{"compound": "Ni3Ga", "space_group": "Pm-3m", "system": "(110) surface", "method": "DFT-r2SCAN", "vacuum work function [eV]": 4.34}
{"compound": "tetragonal SnHgTl2S4", "space_group": "I-42m", "method": "AFQMC on cohesion (with the RPA's size correction)", "AFQMC cohesive energy [eV per atom]": 3.028, "ratio of the correlation contribution to the total cohesive energy [%]": 52}
{"compound": "HIO3", "space_group": "P212121", "method": "r²SCAN+rVV10", "net magnetization [μ_B/atom]": 0.00}
{"compound": "AlSiCN", "space_group": "P3m1", "method": "r²SCAN, under hydrostatic pressure", "bulk modulus K under hydrostatic loading [GPa]": 217}
{"compound": "monoclinic Na3InZrSiO12P2", "space_group": "Cc", "system": "(11-1) facet", "method": "DFT-r2SCAN", "surface formation energy [J/m2]": 0.74}
{"compound": "orthorhombic Cs2P3", "space_group": "Fmmm", "method": "DFT-r2SCAN", "atomic volume [Å3/atom]": 36.3, "measured": "volume 35.29 Å³/atom (diffraction)"}
{"compound": "monoclinic Fe13Ge2", "space_group": "C2/m", "system": "(100) facet", "method": "DFT-r2SCAN", "surface formation energy [J/m2]": 2.26}
{"compound": "trigonal In2BaGe2", "space_group": "P-3m1", "method": "DFT-r2SCAN", "compression modulus [GPa]": 46}
{"compound": "Sr3SiO5", "space_group": "I4/mcm", "system": "(100) surface", "method": "DFT-r2SCAN", "surface formation energy [J/m2]": 1.13}
{"compound": "tetragonal Al2SiSe", "space_group": "I-42d", "method": "DFT-r2SCAN", "density ρ [g/cc]": 2.85, "E_hull (compound itself excluded from the hull) [meV atom⁻¹]": 71, "cohesive energy [eV per atom]": 3.96}
{"compound": "monoclinic V2Cu5O10", "space_group": "P21/c", "method": "r²SCAN+U+rVV10", "net magnetization [μ_B/atom]": 0.00}
{"compound": "rhombohedral V2NH", "space_group": "R-3m", "method": "DFT-r2SCAN", "density ρ [g/cc]": 6.06, "E_hull (compound itself excluded from the hull) [meV atom⁻¹]": -3, "cohesive energy [eV per atom]": 4.97, "density of states at the Fermi energy [per eV per atom]": 0.42}
{"compound": "cubic Sc5AgS8", "space_group": "F-43m", "method": "DFT-r2SCAN", "shear modulus of elasticity [GPa]": 23, "Young's modulus (Y) [GPa]": 63.5}
{"compound": "orthorhombic SiSeS", "space_group": "Ima2", "method": "DFT-HSE06", "calculated bandgap energy [eV]": 3.21}
{"compound": "Nb2C", "space_group": "Pnma", "method": "DFT-r2SCAN", "compression modulus [GPa]": 238}
{"compound": "hexagonal NaBr", "space_group": "P63/mmc", "system": "(11-20) facet", "method": "DFT-r2SCAN", "surface formation energy [J/m2]": 0.16, "measured": "NaBr (Fm-3m): surface energy 0.178 J/m² ((001) face, extrapolated to 0 K, cleavage or contact angle)"}